Computed values

| Formula | Symmetry | System | Theory | Remark | Result | experiment |
|---|---|---|---|---|---|---|
| LuScO3 | Pnma, #62 | - | r2SCAN+rVV10 | - | formation energy -3.90 eV/atom | - |
| BaPdTe | - | (110) film, about 11 Å thick (on the ordered crystal's own axes), with Ca for the outermost Ba | DFT (PBEsol) | - | electron affinity (EA) 3.45 eV | - |
| Ni5Si2 | P2/m, #10 | - | DFT (r2SCAN) | - | density of states N(E) averaged over approximately E_F ± 0.4 eV 0.575 states/eV per atom | - |
| Ba2FeGe2O7 | P-421m | neutral O vacancy (next to 1 Ge), 48-atom cell | HISS | - | calculated E_LUMO − E_HOMO 3.413 eV; net μ_spin per cell 16 μ_B; maximum site-projected spin moment 3.492 μ_B | - |
| YAg8 | I4/mmm, #139 | (110) surface, 18.6 Å thick film | rev-vdW-DF2 | doubtful: it includes the strain energy of another functional's geometry | surface energy σ 1.03 J m-2 | - |
| La3FeC3 | Cmcm, #63 | (110) surface, 13.4 Å thick film | BLYP | doubtful: it includes the strain energy of another functional's geometry | surface energy σ 1.33 J m-2 | - |
| K2H2AlOF5 | Cmcm, #63 | In substitutional on Al (In_Al), substitution level 1/4 | hybrid DFT (HSE06) | - | calculated maximum gap around the Fermi energy 7.293 eV; calculated E_LUMO − E_HOMO 7.293 eV | - |
| Co2BiO6 | P-31m, #162 | (11-20) surface, 4.9 Å thick film | HISS | - | maximum site-projected spin moment 1.115 μ_B | - |
| PtIn2 | Fm-3m, #225 | Hg substitutional on In (Hg_In), substitution level 1/16 | DFT (r2SCAN) | - | density of states N(E) averaged over approximately E_F ± 0.4 eV 0.389 states/eV per atom | - |
| GaAl7Sb7As | Pmm2 | - | DFT (r2SCAN) | - | effective mass of electrons 0.12 m_e | - |
| TaW3S5Se3 | Cm, #8 | neutral vacant S site (Vac_S) (site 5 of 5), 24-site supercell | r2SCAN+D3(BJ) | - | average outward displacement of the defect's nearest neighbors -0.041 Å; maximum host-atom displacement 0.079 Å | - |
| ScOCl | Pmmn, #59 | - | DFT-LDA | - | effective mass of electrons 1.68 m_e | - |
| BaZnAl2 | R-3m, #166 | (11-20) surface, 6.5 Å thick film | hybrid DFT (HSE06) | doubtful: it includes the strain energy of another functional's geometry | surface energy σ 0.61 J m-2 | - |
| MnFe | P-6m2 | (11-20) surface, 7.3 Å film | N12 | doubtful | calculated band gap 0.00 eV | - |
| Ru2PtNiAl4 | P4/mmm | (110) surface, 4.3 Å film | HSE12 | doubtful: it includes the strain energy of another functional's geometry | surface energy σ 2.33 J m-2 | - |
| Y2Sc5GaN8 | C222 | - | hybrid DFT (HSE06) | - | calculated maximum gap around the Fermi energy 1.366 eV; calculated E_LUMO − E_HOMO 1.366 eV | - |
| Ir7Rh2 | P-31m | (10-10) surface, 8.1 Å film | hybrid DFT (HSE06) | - | work function φ 4.59 eV | - |
| Ba4SbTe2Cl | I4/mmm | (100) surface, 13.7 Å film | hybrid DFT (HSE06) | - | surface energy σ 0.27 J m-2 | - |
| SrMgAg | - | (100) film, about 9 Å thick (on the ordered crystal's own axes) | BLYP | - | density of states N(E) averaged over approximately E_F ± 0.2 eV 0.567 states/eV per atom | - |
| Cu2CdGeSe2Te2 | C2, #5 | Fe substitutional on Ge (Fe_Ge), substitution level 1/4 | DFT (PBEsol) | - | substitution energy E_sub 0.79 eV | - |
| CaLa4Au5 | P4/mmm | (110) surface, 10.4 Å film | hybrid DFT (HSE06) | - | work function φ 2.83 eV | - |
| SrPtTeO6 | P312, #149 | - | DFT (PBEsol) | - | formation energy -1.50 eV/atom | - |
| orthorhombic Ba2SiO4 | - | - | DFT (r2SCAN) | - | lattice constant a 7.521 Å; cell length b 5.802 Å; cell parameter along the c axis 10.26 Å | a = 7.513, b = 5.772, c = 10.225 Å (diffraction, on the paper's own axes) |
| CaPd12 | P6/mmm | Cd substituting for Pd (15-fold site), 2.78% Cd | DFT (r2SCAN) | - | lattice constant a 5.237 Å; cell parameter along the c axis 9.059 Å; ⟨d_NN⟩ (dopant site, 15-fold coordination) 3.027 Å; atomic volume change ΔΩ/Ω_0 0.623 % | - |
| Ti6C2NO3 | C2/m | - | SG4 | - | density of states N(E) averaged over approximately E_F ± 0.4 eV 0.410 states/eV per atom | - |
| Pd8Sn3Pb | Pm, #6 | - | DFT (PBEsol) | - | density of states N(E) averaged over approximately E_F ± 0.4 eV 0.373 states/eV per atom; Pd2Sn–Pd2Pb mixing energy (Pnma endmembers as reference) 5.762 meV atom⁻¹ | - |
| Ba8RhAu4 | R-3m | neutral Au vacancy (site 1 of 2), 26-atom cell, from the pure elements | hybrid DFT (HSE06) | doubtful: it includes the strain energy of another functional's geometry | defect formation energy 0.77 eV | - |
| Gd7O12 | R-3, #148 | S substitutional on O (S_O) (3-fold site), substitution level 1/24 | DFT (PBEsol) | - | calculated maximum gap around the Fermi energy 2.770 eV; calculated E_LUMO − E_HOMO 2.770 eV | - |
| V-phase Sc2AlSi2 | - | Cd substitutional on Al (Cd_Al), substitution level 1/6 | DFT (PBEsol) | - | density of states N(E) averaged over approximately E_F ± 0.4 eV 0.363 states/eV per atom | - |
| ordered In0.6Ga0.4Sb | Cm, #8 | neutral vacant Sb site (Vac_Sb) (next to 1 Ga and 3 In), relative to the pure elements, supercell of 30 atoms | SOGGA | doubtful: it includes the strain energy of another functional's geometry | defect formation energy 2.39 eV | - |
| Nb4VIr5 | P4/mmm | (110) surface, 8.0 Å film | HSE12 | - | calculated band gap 0.00 eV | - |
| NiCuSb2 | P-3m1, #164 | (10-10) surface, 3.5 Å thick film | DFT (r2SCAN) | - | density of states N(E) averaged over approximately E_F ± 0.2 eV 0.470 states/eV per atom | - |